At the r2SCAN level, FeCa$_{2}$O$_{2}$Cl$_{2}$ (space group I4/mmm, tetragonal) shows a density of electronic states g(E) within roughly 0.2 eV on either side of the Fermi level of 0.197 states/eV per atom, a spin polarization near the Fermi level of -68.80 % and a largest on-site spin moment of 3.283 Bohr magnetons.
At the LDA level, Bi$_{3}$BePS$_{4}$ (space group P-43m, cubic) (remark: doubtful) shows a conduction-band effective mass of 0.31 m_0.
At the LDA level, PtPdNi2Si4 (space group Pm) (-0.8% biaxial strain in the (001) plane) shows a density of electronic states g(E) within roughly 0.2 eV on either side of the Fermi level of 0.255 states/eV per atom, a strain energy per atom of 1.605 meV per atom and a direction-averaged in-plane stress σ$_{ip}$ (positive for tension) of -2.519 GPa.
According to PBE, Ti$_{2}$PbSrO$_{6}$ (space group Imm2, orthorhombic) (under uniaxial strain of -1.5% in the [001] direction) has a longest Pb–neighbour distance in the first coordination sphere of 3.124 angstrom and an average transverse strain of 0.205 %.
Experimentally, Sb (R-3m) has a volume of 30.20 Å³/atom (diffraction). According to r2SCAN, rhombohedral elemental antimony has a V/N of 31 Å^3/atom.
According to r2SCAN, Sn$_{5}$Li$_{13}$ (space group P-3m1, trigonal) (under 9 GPa pressure) has a volumetric change of -17.95 %.
According to PET-OMat-S (machine-learned potential), InN (space group F-43m) (-1% uniaxial strain along [111]) has a strain energy per atom of 1.000 meV per atom and a uniaxial tensile stress (negative in compression) of -1.963 GPa.
According to r2SCAN, SnRh$_{2}$V (space group I4/mmm, tetragonal) (ε$_{biax}$ = +0.5% in the (001) plane) has a density of electronic states g(E) within roughly 0.2 eV on either side of the Fermi level of 0.683 states/eV per atom, a mean Fermi velocity ⟨v$_{F}$⟩ of 3.138 10⁵ m/s, a spin polarization near the Fermi level of 59.77 %, a largest on-site spin moment of 1.739 Bohr magnetons, a strain energy per atom of 0.509 meV per atom and a direction-averaged in-plane stress σ$_{ip}$ (positive for tension) of 1.121 GPa.
According to PET-MAD-S 1.6 (machine-learned potential), ordered PtSi$_{0.25}$Ge$_{0.75}$ (space group Pm, monoclinic) (ε$_{biax}$ = +3% in the (001) plane) has a V/N of 17 Å^3/atom.
At the SevenNet-0 (machine-learned potential) level, ordered In$_{0.75}$Ga$_{0.25}$P (space group P3m1, trigonal) (uniaxially strained by +2% along [1-100], zero transverse strain) shows a strain energy per atom of 2.998 meV per atom and a uniaxial tensile stress (negative in compression) of 1.917 GPa.
When SnS2 (P-3m1) is measured, the density is 4.5 g/cm³ (hexagonal) and a = 3.639, c = 5.868 Å (berndtite C6). According to PBE+D3(BJ), 2H-stannic sulfide has a mass per unit volume of 4.505 g/cm³, an average nearest-neighbor distance of 2.584 angstrom, a cell length a of 3.670 angstrom, a lattice constant c of 5.777 angstrom and a smallest separation between any tin atom and another atom of 2.584 angstrom.
At the LDA level, VReS2Te2 (space group #187) ((0001) biaxial strain, ε = +1.5%) shows a density of electronic states g(E) within roughly 0.2 eV on either side of the Fermi level of 0.602 states/eV per atom.